Computed values

| crystal | symmetry | theory | cell volume per atom [Å³/atom] | experimental value |
|---|---|---|---|---|
| Y₄NiZn₃ | P4/mmm | DFT (r2SCAN) | 21.7 | - |
| SnTe₂ | R-3m | r2SCAN+rVV10 | 31.6 | - |
| LiBaInBr4 | P21/m | r2SCAN+rVV10 | 31.1 | - |
| V₄InC₃ | P6₃/mmc | DFT (r2SCAN) | 11.0 | - |
| CsIrP | P4/nmm | r2SCAN+rVV10 | 30.9 | - |
| Lu₂Rh₃Cd | P-3m1 | DFT (r2SCAN) | 17.6 | - |
| Gd₆IrCl₁₁ | C2/m | r2SCAN+rVV10 | 24.7 | - |
| CsFe₂PdBr₈ | P1 | r2SCAN+U+rVV10 | 31.9 | - |
| Sr₂AgOsO₆ | P-1 | DFT (r2SCAN) | 13.8 | - |
| RbAuBr₄ | P2₁/c | r2SCAN+rVV10 | 32.6 | volume = 33.87 Å³/atom (diffraction) |
| C₆H₆N₂O₄S | P2₁ | r2SCAN+rVV10 | 10.1 | volume = 10.79 Å³/atom (273 K, diffraction) |
| C₆H₁₀AuCl | P4₁ | r2SCAN+rVV10 | 10.4 | volume = 10.99 Å³/atom (100 K, diffraction) |
| RbBe₄(BO₃)₃ | Pnma | DFT (r2SCAN) | 10.4 | volume = 10.44 Å³/atom (295 K, diffraction) |
| NaLiGe2F6 | C2/c | DFT (r2SCAN) | 15.8 | - |
| FrIn(SO₄)₂ | C2/m | DFT (r2SCAN) | 16.7 | - |
| La₇Co₄InGe₁₂ | P4/m | DFT (r2SCAN) | 21.0 | - |
| Ba5Zn | P4/mmm | DFT (r2SCAN) | 55.2 | - |
| FePd₁₂Ga₃ | P4/mmm | DFT (r2SCAN) | 14.6 | - |
| Ba2ScPt7As3 | I-4m2 | DFT (r2SCAN) | 19.8 | - |
| GdDyO₂(OH)₂ | Pm | DFT (r2SCAN) | 11.3 | - |
| Pb₂MgNpO₆ | C2/m | r2SCAN+U | 14.0 | - |
| La2CuRhO6 | P21/m | DFT (r2SCAN) | 12.2 | - |
| C₇H₅BrN₂ | P2₁/c | r2SCAN+rVV10 | 10.8 | - |
| Sr₃IrIn₃Ge₂ | P-62m | DFT (r2SCAN) | 25.1 | - |